Computed values

BEEF-vdW gives Sr3MnSnO7 (space group I4mm, No. 107) (remark: not the ground state) a calculated band gap of 0.00 eV. HSEsol gives the (001) surface of MgPb6S7 (space group C2/m, No. 12) (9.1 Å film) a calculated band gap of 1.84 eV. r2SCAN gives V3Cr (space group P4/mmm, No. 123) a calculated band gap of 0.00 eV. vdW-DF-C09 predicts that the (110) surface of TiTa2 (space group I4/mmm, No. 139) (7.0 Å film) has a calculated band gap of 0.00 eV. HISS gives the (10-11) surface of Co2AgSn4 (space group R-3m, No. 166) (10.7 Å film) a calculated band gap of 0.00 eV. r2SCAN-L predicts that V6CrMo3Al2 (space group I4mm) has a calculated band gap of 0.00 eV. PBEsol predicts that HfZrPt2GaBi (space group I-4) has a calculated band gap of 0.90 eV. PBEsol gives silicon-III a calculated band gap of 0.00 eV. When it is measured, the band gap is 0.03 eV (far-infrared transmission). mTASK gives the (100) surface of mercury selenide (HgSe) (space group Pmn21, No. 31) (15.8 Å film) a calculated band gap of 0.99 eV. As measured, bulk HgSe (F-43m) has a band gap of 0.0 eV (zero-gap material). mBEEF gives BaTeS3 (space group Pnma, No. 62) a calculated band gap of 2.15 eV. TPSS gives ferroelectric cesium dihydrogen arsenate a calculated band gap of 4.57 eV. r2SCAN gives the (11-20) surface of CoAg3Al3 (space group R3m, No. 160) (7.1 Å film) a calculated band gap of 0.00 eV. PBEsol gives the (11-20) surface of Y2CF2 (space group P-3m1) (7.3 Å film) a calculated band gap of 1.25 eV. LDA predicts that the (11-20) surface of ordered Cd0.25Zn0.75S (space group R3m, No. 160) (7.7 Å film) has a calculated band gap of 2.10 eV. When Cd0.25Zn0.75S (alloy, P63mc) is measured, the band gap is 3.2 eV (film, optical absorption). HSE06+D3 predicts that a two-dimensional (2D) nanosheet of ordered Ga0.5Al0.5Se0.5S0.5 (space group P3m1, No. 156) (2 layers) has a calculated band gap of 2.30 eV. PBEsol+DMFT predicts that the (001) surface of TaTi2O6 (space group P42/mnm) (4.5 Å film) has a calculated band gap of 0.00 eV. HSE06 predicts that HfPdSb (space group P-62m, No. 189) has a calculated band gap of 0.00 eV. HSE06 predicts that Sn2Pb3SeTe4 (space group I4/mmm, No. 139) has a calculated band gap of 0.33 eV. HSE06 gives the (010) surface of Fe2Pt2PdNi (space group Cm) (5.7 Å film) a calculated band gap of 0.00 eV. r2SCAN gives the (001) surface of MnAu2Ag6 (space group C2/m, No. 12) (6.0 Å film) a calculated band gap of 0.00 eV. HSE12s gives TiNbMo4Ru2 (space group R-3m, No. 166) a calculated band gap of 0.00 eV. HSE06 gives the (100) surface of Sr2Pd (space group I4/mcm, No. 140) (7.4 Å film) a calculated band gap of 0.00 eV. r2SCAN predicts that the (11-20) surface of Cr4AlGeC2 (space group P-6m2, No. 187) (5.7 Å film) has a calculated band gap of 0.00 eV. HSE06 gives the (001) surface of RhGa4 (space group P-421c, No. 114) (13.0 Å film) a calculated band gap of 0.00 eV. r2SCAN gives the (100) surface of copper germanium selenide (Cu2GeSe3) (space group Cmc21, No. 36) (11.7 Å film) a calculated band gap of 0.56 eV. In experiments on bulk Cu2GeSe3 (Imm2), the band gap is 0.78 eV. HSE06 predicts that La2Sb (space group Pnma) has a calculated band gap of 0.00 eV. Measurements on La2Sb (I4/mmm) find a band gap of 0 eV (a metal, no gap). HSE06 predicts that the (010) surface of ordered YSc0.5Ga0.5N2 (space group C2/m, No. 12) (8.1 Å film) has a calculated band gap of 1.87 eV. rev-vdW-DF2 gives a two-dimensional (2D) nanosheet of VSn2Se6 (space group R-3, No. 148) (1 layer) a calculated band gap of 0.00 eV. HSE06 gives a (100) thin film of Hf2IrCo2 (about 10 Å thick (on the ordered crystal's own axes)) a calculated band gap of 0.00 eV. r2SCAN gives the (010) surface of Sc3TaNb2C6 (space group C2/m, No. 12) (14.3 Å film) a calculated band gap of 0.00 eV. r2SCAN gives the (110) surface of W8Mo (space group I4/mmm, No. 139) (13.4 Å film) a calculated band gap of 0.00 eV. LDA predicts that a two-dimensional (2D) nanosheet of MnGeTe3 (space group R-3, No. 148) (2 layers) has a calculated band gap of 0.00 eV.